First-principles data

rev-vdW-DF2 gives SiS<sub>2</sub> in Pna2<sub>1</sub>, orthorhombic a calculated E<sub>g</sub> of 3.0 eV. HISS+SOC predicts that BeZn<sub>3</sub>Se<sub>4</sub> in R3m, rhombohedral has a calculated E<sub>g</sub> of 3.2 eV. HSE06 hybrid DFT predicts that Sn<sub>2</sub>ZrS<sub>3</sub>Se<sub>3</sub> in P3m1, trigonal (under 1 GPa pressure) has a calculated E<sub>g</sub> of 1.4 eV. Experiment gives AgAlS2 (I-42d) a band gap of 3.19 eV (single crystal, 300 K, thermoreflectance). DD-RSH-CAM gives AgAlS<sub>2</sub> in R3m, rhombohedral a calculated E<sub>g</sub> of 2.9 eV. MS-PBEl gives MnP-type VS a calculated E<sub>g</sub> of 0.0 eV. DFT (PBEsol) predicts that Lu<sub>6</sub>As<sub>2</sub>PSb<sub>3</sub> in C2/m, monoclinic has a calculated E<sub>g</sub> of 0.0 eV. AM05 gives KAg<sub>2</sub>Sb in Fm-3m, cubic a calculated E<sub>g</sub> of 0.0 eV. rev-vdW-DF2 gives Sc<sub>3</sub>CoNiPt in I4/mmm, tetragonal a calculated E<sub>g</sub> of 0.0 eV. MS0 predicts that Ba<sub>2</sub>Bi<sub>2</sub>O<sub>2</sub>Te<sub>2</sub>S in C2/m, monoclinic has a calculated E<sub>g</sub> of 1.4 eV. In the lab, KTaO3 (Pm-3m) shows a band gap of 3.42 eV. HSE06 hybrid DFT predicts that KTaO3 in R-3 has a calculated E<sub>g</sub> of 6.2 eV. GLLB-SC predicts that ordered Mg<sub>0.5</sub>Zn<sub>0.5</sub>Se in R3m, rhombohedral (ε<sub>biax</sub> = -1.2% in the (0001) plane) has a calculated E<sub>g</sub> of 3.0 eV. HSE06 hybrid DFT predicts that Co<sub>4</sub>Ni<sub>5</sub>PtCu<sub>2</sub> in I4/mmm, tetragonal has a calculated E<sub>g</sub> of 0.0 eV.